Computed values

| Formula | Symmetry | System | lab value | Functional | Result |
|---|---|---|---|---|---|
| Cs2SbF5 | Cmcm | - | - | r2SCAN+rVV10 | formation energy -2.89 eV per atom |
| ordered Mg0.25Cd0.25Zn0.5Te | No. 82 | - | - | DFT-r2SCAN | magnetic moment 0.00 μB per atom |
| pyrochlore neodymium zirconate | - | - | shear modulus = 86 GPa (powder), Young's modulus = 162 GPa (293 K) | DFT-r2SCAN | shear modulus 94 GPa; Young's modulus 240 GPa |
| beta-GaS | P63/mmc | - | - | DFT-r2SCAN | shear modulus 16 GPa; Young's modulus 39 GPa |
| Th3AsSe2 | No. 15 | - | - | r2SCAN+rVV10 | formation energy -1.71 eV per atom |
| CuAl3As2Te2 | No. 115 | - | - | DFT-HSE06 | theoretical least direct gap 1.59 eV; theoretical band gap with spin-orbit coupling 1.44 eV; density 4.53 g/cm³; energy above competing phases 17 meV/atom |
| YNiAg(011) surface | No. 63 | no spin | - | DFT-r2SCAN | surface energy 1.17 J/m² |
| Y3In | No. 194 | - | - | DFT-r2SCAN | resistivity times mean free path 28.9 10⁻¹⁶ Ω m²; resistivity times mean free path, along the best axis 26.4 10⁻¹⁶ Ω m²; resistivity times mean free path, along the worst axis 30.2 10⁻¹⁶ Ω m²; spin polarisation of the current, negative for the minority spin 40 % |
| Ir3Al4 | No. 166 | - | - | DFT-r2SCAN | bulk modulus 201 GPa |
| NiPtO2 | No. 166 | - | - | DFT-r2SCAN | shear modulus 84 GPa; Young's modulus 223 GPa |
| Hf2ReCu | No. 225 | - | - | DFT-r2SCAN | formation energy -0.30 eV per atom |
| Cd15Be8RuO24 | No. 1 | - | - | r2SCANh | theoretical band gap 0.55 eV |